DFT results

We ran DFT-r2SCAN on B3 BeS and found that its cell volume per atom is 14.4 Å^3/atom.

When chalcopyrite GaCuTe₂ is calculated with r2SCAN+D3, the elastic tensor component C33 is 81.8 GPa, the elastic tensor component C44 is 38.5 GPa and the elastic tensor component C66 is 38.9 GPa.

We ran RPBE on chalcopyrite InCuSe₂ and found that its longitudinal wave velocity vl is 3.74 km/s, its shear wave velocity is 1.99 km/s and its θD is 219 K. In the lab, it shows a longitudinal speed of sound of 3.77 km/s (diamond-like, literature experiment), a transverse speed of sound of 2.1 km/s (diamond-like, literature experiment) and a Debye temperature of 222 K (limit T to 0 K).

When 2H-GaS (geometry: r2SCAN-rVV10) is calculated with GLLB-SC, the computed E_gap is 2.71 eV. Experimentally, it has a band gap of 2.53 eV (beta polytype, hexagonal, 300 K, photomodulated reflectance).

We ran PBEsol, Reuss's bound at 300 K, on the crystal relaxed again in that on dolomite CaMgC₂O₆ and found that its B0 is 85 GPa. Experimentally, it has a bulk modulus of 94.8 GPa (trigonal, 298 K, adiabatic, Hill average from measured single-crystal stiffnesses, ultrasonic pulse).

When crednerite (MnCuO₂) is calculated with DFT-r2SCAN, the unit-cell parameter a is 5.588 Å, the b lattice parameter is 2.880 Å, the unit-cell edge length c is 5.892 Å and the lattice angle β is 104.00 °. Measurements on it find a = 5.592, b = 2.883, c = 5.892 Å (on the paper's own axes).

When C15 Bi₂Cs is calculated with MS2, the cell volume per atom is 37.3 Å^3/atom.

We ran r2SCAN0, Reuss's bound, as under hydrostatic pressure on stibnite Sb₂S₃ and found that its B0 is 16 GPa. As measured, Sb2S3 (Pnma) has a bulk modulus of 26.9 GPa.

We ran vdW-DF3-opt2 on cubic Os₄LaSb₁₂ (Im-3) and found that its longitudinal wave velocity vl is 4.32 km/s, its shear wave velocity is 2.40 km/s and its θD is 273 K. In experiments on it, the Debye temperature is 270 K (single crystal, calorimetric, relaxation calorimetry).

When hexagonal Mn₅Si₃ (P6₃/mcm) is calculated with RPBE, the spin moment of manganese is 2.85 μ_B. In the lab, it shows an ordered moment of 2.3 μB (for Mn, the largest of the sites' moments).

We ran vdW-DF2 on antiferroelectric orthorhombic HfPbO₃ and found that its E_f is -2.85 eV/atom.

We ran r2SCAN0 on FeGe(OH)6 (P1) and found that its computed E_gap is 4.54 eV.